Compound, Symmetry, Case, measured, Functional, Remark, Volume [Å³/atom]
Al2C6Cr3Ta5, "P3m1, No. 156", -1.5% biaxial strain in the (0001) plane, -, PBE, -, 12
GeHfO8Zr2, "P-4m2, No. 115", -, -, PET-OMat-S (machine-learned potential), -, 11
AsB2N, "P3m1, No. 156", -, -, GFN1-xTB (tight binding), -, 10
Mo2Se8TaW, "Pmm2, No. 25", -1.2% biaxial strain in the (010) plane, -, PBE+D3(BJ), -, 20
Al3BN6Y2, "P3m1, No. 156", -, -, PBE, -, 12
rutile manganese dioxide, -, -1% uniaxial strain along [001], unstrained MnO2 (P42/mnm): volume = 9.30 Å³/atom (diffraction), PBEsol, -, 9
Sr4V3O10, I4/mmm, +0.5% biaxial strain in the (001) plane, -, SevenNet-l3i5 (machine-learned potential), -, 13
Mg4Zn3O7, Cm, -3% uniaxial strain along [001], -, rigid-ion Morse (force field), -, 9
CuGaS5Sb2, "P3m1, No. 156", -, -, PBE+D3(BJ), -, 20
AlAs2In2Sb, "Imm2, No. 44", +1% uniaxial strain along [001], -, CHGNet 0.3.0 (machine-learned potential), -, 30
Fe3Ni2, I4/mmm, -, -, EAM (force field), doubtful: it relaxed to a cell whose proportions differ from the given one's by over 8%, 12
hafnium, "Ibam, No. 72", -, Hf (P63/mmc): volume = 22.38 Å³/atom (diffraction), PET-OMat-S (machine-learned potential), -, 23
silicon, "Ia-3, No. 206", -, volume = 18.26 Å³/atom (diffraction), PBE, -, 18
SbSe4V, "P-6m2, No. 187", no spin, -, PBE+D3(BJ), -, 22
AgBSi, P63/mmc, -, -, PBEsol, -, 14
Re3Mn3In2C2, P4mm, -, -, PET-OMat-S (machine-learned potential), not the ground state, 14